Computed values

We ran r2SCAN+rVV10 on Sc11Ir4In9 (Cmmm) and found that its volume per atom is 20.4 Å^3/atom.
When NiB2O4 (C2/c, No. 15) is calculated with r2SCAN+U, the computed band-gap energy is 4.05 eV.
We ran a Pourbaix diagram (r2SCAN+rVV10, with tabulated energies of ions and oxides) on Na3BiO4 (P2/c, No. 13) (pH: 7) and found that its ΔG_pbx (pH 7, 1.23 V) is 0.38 eV atom⁻¹, its proportion of atoms other than O and H forming aqueous or gaseous species at 1.23 V and pH 7 is 75 % and its volume ratio of oxygen-containing solid products to the parent phase at pH 7 and 1.23 V is 0.4.
We ran DFT (r2SCAN) on Th3Sn (Pm-3m, No. 221) and found that its net magnetization is 0.00 μB per atom.